First-principles data

MACE-MPA-0 (machine-learned potential) predicts that Mg5Y (P4/mmm) has a volume of 24 Å³/atom.

DFT (PBEsol) predicts that Li₃CoC₄ (Immm) (remark: doubtful: two programs disagree under PBEsol) has a volume of 10 Å³/atom.

r2SCAN meta-GGA predicts that CdSn₄Se₅ (I4/m) (ε_biax = -0.75% in the (001) plane) (remark: doubtful: the cells may differ in a second way, such as a distortion that only some of them made, so their differences needn't come from the stated change) has a volume of 27 Å³/atom.

r²SCAN+D3(BJ) gives C₁₃H₁₆Ru (P1̄) a volume of 8 Å³/atom. In the lab, it shows a volume of 8.54 Å³/atom (100 K, diffraction).

r2SCAN meta-GGA predicts that IrAuCu₄ (Pmmm) has a volume of 13 Å³/atom.

vdW-DF2 predicts that Mg₂Cu (P3̄m1) has a volume of 20 Å³/atom. When Mg2Cu (Fddd) is measured, the volume is 18.22 Å³/atom (diffraction).

r2SCAN meta-GGA predicts that PbSnTeSe (Pmm2) (-0.5% uniaxial strain along [100]) has a volume of 32 Å³/atom.

r2SCAN meta-GGA predicts that Ga₅Al₃N₈ (R3m) has a volume of 11 Å³/atom.

SevenNet-0 (machine-learned potential) predicts that MgTi₃Co₄ (R3̄m) has a volume of 13 Å³/atom.

TM gives La₃B₂C₂O₂ (C2/m) a volume of 15 Å³/atom.

TM predicts that CsRbHgTe (P4₂22) has a volume of 41 Å³/atom.

r2SCAN meta-GGA predicts that HfV₂N (Cmc2₁) has a volume of 13 Å³/atom.